Rb$_2$AgPdCl$_5$ (space group No. 123) | r2SCAN meta-GGA | atomic volume 28.6 Å³ per atom
defect chalcopyrite HgAl2Se4 (space group I-4) | r2SCAN, of the electrons alone | refractive index n 2.523 | birefringence 0.092
MgS2 (space group Pa-3), temperature: 300, doping: 20 | a constant relaxation time in r2SCAN | S (n-type, 10²⁰ cm⁻³, 300 K, constant τ) -274 uV/K | p-type Seebeck coefficient S (CRTA, p = 10²⁰ cm⁻³, T = 300 K) 261 uV/K
LuGaF$_6$ (space group No. 148) | r2SCAN meta-GGA | clamped-ion dielectric permittivity ε(∞) 2.11 | lowest optical phonon frequency at Γ 99 cm-1 | highest Γ-point phonon frequency including LO–TO splitting 635 cm-1
TlLaF4 (space group P4/mmm) | r2SCAN, of the electrons alone, at long wavelengths | refractive index n 1.666 | birefringence 0.003
silver sulfide bromide (space group No. 221) | an independent-particle absorption spectrum (r2SCAN+rVV10, shifted to HSE06's gap) (remark: by direct transitions alone, 1.17 eV above the indirect gap) | threshold energy hν for an absorption coefficient of 1 per micron 3.22 eV
Na$_2$GeBr$_4$ (space group No. 42) | r2SCAN+rVV10 | ΔH$_f$ -1.26 eV atom⁻¹
SnSiO$_4$ (space group No. 88) | DD-r2SCANH with spin-orbit coupling | smallest vertical gap relative to the band gap E$_g$, both from DD-r2SCANH 0.06 eV
VMnGe (space group No. 62), double counting: fixed, kelvin: 600 | PBEsol+DMFT at 600 K with a fixed double counting, paramagnetic | E$_g$ (DMFT, paramagnetic) 0.0 eV | largest persistent on-site moment along one axis in the paramagnetic DMFT solution 2.3 μ_B | largest instantaneous local magnetic moment along one axis from DMFT 2.86 μ_B
LuScOsPt (space group No. 216) | DFT (PBEsol) | ΔH$_f$ -0.75 eV atom⁻¹
vanadium pentoxide (space group No. 75), no spin | r2SCAN meta-GGA | calculated energy gap 1.39 eV [observed: V2O5 (orthorhombic, Pmmn): optical gap 2.2 eV (single crystal, optical absorption edge)]
Rb$_2$AgScF$_6$ (space group No. 148) | r2SCAN+rVV10 | atomic volume 16.7 Å³ per atom
Pt$_4$B (space group No. 161) | r2SCAN meta-GGA | net magnetic moment μ 0.00 Bohr magnetons per atom
AlSiTe$_3$ (space group No. 162), carriers: electrons | a calculation of masses (PBEsol's bands fitted to HSE06's, with spin-orbit coupling) | minimum vertical separation between the two lowest conduction bands near the CBM (HSE06) 0.07 eV
LiSn3 (space group R-3m) | r2SCAN meta-GGA | atomic volume 29.9 Å³ per atom
HgU$_2$O$_7$ (space group No. 160) | the Bethe-Salpeter equation (on r2SCAN's bands) | lowest singlet exciton binding energy from the Bethe–Salpeter equation 0.297 eV | splitting between the lowest singlet and the lowest bright exciton 15 meV | total oscillator strength of the lowest bright exciton 0.60 per nm³ | lowest bright exciton oscillator strength for optimally polarised light 0.9 per nm³ | E(S$_1$) − E(T$_1$) 19.6 meV
Ho2ZnTiO6 (space group P21/m) | r2SCAN meta-GGA | clamped-ion dielectric permittivity ε(∞) 4.89 | lowest optical phonon frequency at Γ 79 cm-1 | highest Γ-point phonon frequency including LO–TO splitting 720 cm-1 | mean polar phonon frequency 169 cm-1
sodium tetrafluoroaurate (space group No. 88) | HSE06 hybrid DFT | calculated smallest direct gap 4.71 eV
Al$_3$BS$_6$ (space group No. 1) | r2SCAN meta-GGA | volumetric mass density 2.44 g/cm3 | cohesion energy 4.48 eV atom⁻¹
cubic double perovskite Sr$_2$AlSbO$_6$ | r2SCAN meta-GGA | volumetric mass density 5.94 g/cm3 | energy relative to the most stable decomposition products -28 meV per atom | cohesion energy 5.46 eV atom⁻¹
W$_3$MoTe$_8$ (space group No. 187) | HSE06 hybrid DFT | calculated energy gap 1.22 eV
Cd$_2$Ga$_5$As$_5$I$_4$ (space group No. 44) | r2SCAN+rVV10 | ΔH$_f$ -0.43 eV atom⁻¹
bismuth selenochloride (space group No. 12) | HSE06 hybrid DFT | calculated energy gap 1.84 eV
Sr$_3$OI$_3$Cl (space group No. 2) | r2SCAN+rVV10 | volumetric mass density 4.28 g/cm3 | energy relative to the most stable decomposition products 59 meV per atom | cohesion energy 4.19 eV atom⁻¹
NaCuH3 (space group Pm-3m) | DFT (PBEsol) | electron-phonon-coupling-weighted log-average phonon energy 85.6 meV | clean-limit London penetration depth 39 nm | superconducting coherence length in the clean limit 290 nm | relative width of the superconducting gap distribution on the Fermi surface 21 % | λ × mean-squared phonon energy 4629 meV²
HgPO₃Br (space group P2₁) | r2SCAN+rVV10 | volumetric mass density 5.57 g/cm3 | energy relative to the most stable decomposition products 19 meV per atom | cohesion energy 3.95 eV atom⁻¹
TiNbSbO$_6$ (space group No. 14) | r2SCAN with independent particles and HSE06's gap, where absorption reaches 1 per μm (remark: by direct transitions alone, 0.15 eV above the indirect gap) | threshold energy hν for an absorption coefficient of 1 per micron 3.09 eV
sodium tetrafluorobromate (space group No. 140) | r2SCAN, of the electrons alone, at long wavelengths | refractive index n 1.564 | birefringence 0.112
yttrium chloride (space group No. 176) | r2SCAN+rVV10 | ΔH$_f$ -2.70 eV atom⁻¹ [observed: YCl3 (C2/m): formation enthalpy -975 kJ/mol]
titanium oxyfluoride (space group No. 9) | HSE06 hybrid DFT | calculated energy gap 4.25 eV [observed: TiOF2 (cubic, Pm-3m): band gap 2.97 eV (powder, UV-Vis diffuse reflectance)]
beta-SnF2 (space group P212121) | an independent-particle absorption spectrum (r2SCAN+rVV10, shifted to HSE06's gap) | ε$_∞$ (IPA) 3.46 | spread in the absorption edge across light polarizations 0.02 eV | calculated optical absorption edge minus bandgap 0.64 eV
LaPt$_2$B (space group No. 180) | DFT-LDA | absorption length at 30.4 nm (TDDFT) 16.1 nm | absorption length at 58.4 nm (TDDFT) 7.2 nm | reflectivity at 30.4 nm (TDDFT) 1.6 % | reflectivity at 58.4 nm (TDDFT) 10.5 %